Simulation summary

| Formula | Space group | Case | Functional | Remark | Result | measured |
|---|---|---|---|---|---|---|
| Nb3S4 | P63/m | neutral Nb vacancy, 28-atom cell | PBEsol | - | N(E) within ~0.4 eV of E<sub>F</sub> 0.436 states/eV per atom | - |
| HfTiO4 | Pmc21 | (110) surface, 10.7 Å film | LDA | doubtful: it includes the strain energy of another functional's geometry | surface energy γ 0.63 J/m2 | - |
| Mg<sub>4</sub>CdS<sub>5</sub> | I-4m2 | - | PET-OMAD-S+D3(BJ) (machine-learned potential) | - | softest optical mode frequency at q = 0 (negative if unstable) 49.41 cm⁻¹ | - |
| MoSSe | Cm | nanosheet, N = 2 layers | LDA | doubtful | E<sub>vac</sub> − E<sub>VBM</sub> 5.48 eV | - |
| Nd<sub>2</sub>AlGaO<sub>6</sub> | R-3 | - | PBEsol | - | largest on-site spin moment 2.831 Bohr magnetons; enthalpy of mixing ΔH<sub>mix</sub> from the R-3c end members NdAlO<sub>3</sub> and NdGaO<sub>3</sub> 4.657 meV atom⁻¹ | - |
| IrCo<sub>2</sub>Pt<sub>3</sub> | P-3m1 | Pt-site Pd (Pd<sub>Pt</sub>) (next to 3 Co, 3 Ir and 6 Pt), x_Pd = 16.7% | PBEsol | - | N(E) within ~0.4 eV of E<sub>F</sub> 1.234 states/eV per atom; spin polarization ratio near the Fermi energy -34.43 %; net spin magnetic moment per cell 8.389 Bohr magnetons; largest on-site spin moment 1.880 Bohr magnetons | - |
| GeSe<sub>2</sub> | - | neutral Ge vacancy defect (Vac<sub>Ge</sub>) in a sheet, cell size N<sub>atoms</sub> = 36 | PBE | doubtful: the moment doesn't fit the electron count, so bands are partly filled on this k-mesh | net spin magnetic moment per cell 2.5 Bohr magnetons; largest on-site spin moment 0.127 Bohr magnetons | - |
| Sn<sub>3</sub>SSe<sub>5</sub> | Cm | nanosheet, N = 4 layers | HSE06 | - | calculated bandgap energy 1.39 eV | bulk Sn3SSe5 (alloy, P-3m1): optical gap 1.41 eV (300 K, piezoreflectance) |